Calculated properties

compound	space group	system	theory	remark	result	measured
vanadium oxide (V2O5)	Pnma	-	r2SCAN+rVV10	-	DOS effective mass of electrons mde 4.94 m_e; valence-band DOS effective mass 9.41 m_e; minimum CB to CB+1 separation ΔE_min around the CBM 0.00 eV; minimum directional electron effective mass 1.87 m_e; m*e along the heaviest axis 32.82 m_e; splitting between the spin-up and spin-down conduction band minima 0.00 eV	-
As2CaHfO8	C2/m	-	HSE	-	calculated Eg (direct) 5.49 eV	-
Y3CuSnSe7	P63	-	phonons at Γ and the response to a field (r2SCAN+rVV10)	-	AMSET input static dielectric constant ε0 16.5; ħω_po 25 meV	-
hafnium aluminum carbide (HfAl4C4)	P-3m1	-	the bands' velocities (r2SCAN, with PBEsol's spin-orbit correction)	-	r²SCAN intraband plasma frequency with spin-orbit coupling correction, if any 1.73 eV	-
CaNiO6Si2 clinopyroxene	-	-	r2SCAN+U	-	net spin moment 0.00 μ_B/atom	-
silver magnesium aluminum selenide (AgMg2AlSe4)	I-42m	-	HSE	-	average volume per atom 25.6 Å³ per atom	-
silver iron chloride (AgFeCl5)	C2/c	-	HSE	without spin-orbit coupling	minimum vertical separation between the two lowest conduction bands near the CBM (HSE06, up to 5 eV) 0.24 eV	-
AgCl6Cs2Sb double perovskite (111) surface	-	-	r2SCAN+rVV10	-	VBM depth below vacuum 5.19 eV	-
In2Se4Te	I4/m	-	r2SCAN+rVV10	-	max. principal κL (300 K, BTE, r2SCAN) 3.94 W/(m K)	-
potassium silver phosphide (K3Ag3P2)	R-3m	-	PBEsol, with HSE06's band energies	-	relative contribution of acoustic modes to the resistivity of holes, to the nearest 5% 0.00 %; hole momentum relaxation time 15 fs; hole mobility μh along the tetragonal, trigonal or hexagonal c axis 15 cm2/V·s; μh (best axis, full matrix elements) 34 cm2/V·s; thermopower magnitude at a hole density of 10¹⁸ cm⁻³ from the same model 510 uV/K; valence-band DOS mass m*_DOS based on HSE06 band energies 1.01 m_e	-
calcium scandium oxide (CaSc2O4)	Pnma	-	fully quasi-harmonic phonons in HSE06 (with r2SCAN's k-mesh correction)	-	full-QHA orientation-averaged linear expansion coefficient αL at room temperature with the HSE06 hybrid functional 10.8 ppm/°C	-
scandium nickel telluride (Sc7Ni2Te2)	Imm2	(011) facet	r²SCAN	-	surface energy per unit area 0.84 J/m^2	-
Sr2Cd15Sn2	R-3m	(10-11) surface	r²SCAN	-	vacuum work function 3.78 eV	-
Sr-Pd-In compound SrPdIn2	Cmcm	-	phonons alone in r2SCAN, at 300 K	-	r2SCAN electron mean free path at room temperature, including any spin-orbit correction 9.2 nm; ρph(300 K) from r2SCAN with any SOC correction 21.43 μΩ-cm	-
La-Ni-Zn compound LaNi4Zn8	I4/mmm	-	r²SCAN	-	ρ_calc 8.04 g cm⁻³; E_hull (compound itself excluded from the hull) 42 meV atom⁻¹; cohesive energy 2.91 eV/atom; density of states at the Fermi level 0.61 per eV per atom	-
scandium aluminum titanium nitride (Sc2AlTi2N3)	P63/mmc	-	r²SCAN	-	ρ_calc 4.29 g cm⁻³; E_hull (compound itself excluded from the hull) 45 meV atom⁻¹; cohesive energy 6.11 eV/atom; density of states at the Fermi level 0.47 per eV per atom	-
zirconium tin oxide (Zr3SnO8)	P-43m	-	Boltzmann equation in r2SCAN	-	off-diagonal share of the lattice thermal conductivity at room temperature from r2SCAN Boltzmann transport 16.58 %; ratio of κL in the most conductive direction to that in the least conductive at room temperature (Boltzmann transport, r²SCAN) 1.00; smallest eigenvalue of the κL tensor at room temperature (r2SCAN-BTE) 4.03 W/(m K); average relative linewidth ⟨Γ/ω⟩ at room temperature from the r2SCAN phonon Boltzmann equation 3.53 %; orientation-averaged phonon thermal conductivity at room temperature from r²SCAN Boltzmann transport calculations 4.03 W/(m K); r²SCAN κl,avg at room temperature and grain size d = 20 nm 2.99 W/(m K)	-
Ca2VO3	C2/m	-	r2SCAN+U	-	E_form -2.89 eV/atom	-
α-SrSiO3	C2/c	-	r²SCAN	-	lattice thermal conductivity along the a axis at room temperature from the Boltzmann transport equation with r2SCAN 2.65 W/(m K); lattice contribution to the thermal conductivity along b at room temperature (Boltzmann transport, r2SCAN meta-GGA) 2.64 W/(m K); r2SCAN BTE lattice thermal conductivity along c at room temperature 3.40 W/(m K); phonon mean free path at 50% cumulative lattice thermal conductivity at room temperature (BTE, r2SCAN) 31.8 nm; lattice contribution to the thermal conductivity at room temperature (directional average, single isotope per element, r2SCAN + BTE) 2.99 W/(m K); 4ph scattering rate Γ_4ph normalised by the total rate for heat-carrying modes at room temperature (BTE with r2SCAN force constants) 8.0 %	-
AlAsSZn	Pmn21	-	r2SCANh	-	calculated Eg (direct) 2.74 eV; calculated SOC-corrected band gap 2.70 eV; ρ_calc 3.91 g cm⁻³; E_hull (compound itself excluded from the hull) 3 meV atom⁻¹	-
CGaV2 MAX phase	-	-	phonons alone in r2SCAN, at 300 K	-	r2SCAN electron mean free path at room temperature 5.8 nm	-
Cu2Ga2SSe3	C2	-	strained cells' stresses (r2SCAN+rVV10)	-	input longitudinal modulus for the AMSET calculation 122 GPa	-
holmium magnesium titanium oxide (Ho2MgTiO6)	P21/c	(010) facet	r²SCAN	-	surface energy per unit area 1.47 J/m^2	-
calcium yttrium niobium oxide (Ca2YNbO6)	P21/c	-	HSE	-	calculated VBM–CBM gap 5.04 eV	-
chalcopyrite As2SnZn	-	-	r2SCAN+rVV10	-	average volume per atom 25.0 Å³ per atom	volume = 25.04 Å³/atom (diffraction)
manganese cobalt boride (MnCo3B4)	Pm	-	r2SCAN+DMFT at 600 K with a fixed double counting, paramagnetic, with an assumed rate for phonons	with mostly assumed scattering	dc resistivity ρ at T = 600 K (DMFT) 141 μΩ-cm	-
thorium germanide (Th2Ge)	I4/mcm	(112) facet	r²SCAN	-	surface energy per unit area 1.34 J/m^2	-
double perovskite Ba2NiO6W	-	-	r2SCAN+U	-	net spin moment 0.00 μ_B/atom	-
Sc-Ga-Bi compound Sc5Ga2Bi	I4/mcm	(001) facet	r²SCAN	-	surface energy per unit area 0.93 J/m^2	-
GaCrSe3	Pnma	-	r²SCAN	-	E_form -0.80 eV/atom	-
CaOSeZn	P63mc	-	r²SCAN	without LO-TO splitting	top zone-centre optical mode 602 cm-1	-
cesium terbium telluride (CsTbTe4)	P4/nbm	-	Boltzmann equation in the hybrid HSE06	-	fractional contribution of the wave-like channel to κph at room temperature (BTE, HSE06 force constants) 8.82 %; lattice thermal conductivity anisotropy ratio κ_max/κ_min at room temperature (BTE, HSE06) 2.91; lowest directional lattice thermal conductivity at room temperature from the Boltzmann transport equation with HSE06 0.42 W/(m K); HSE06 average phonon linewidth-to-frequency ratio at room temperature 2.7 %; average lattice thermal conductivity at room temperature (HSE06) 0.956 W/(m K)	-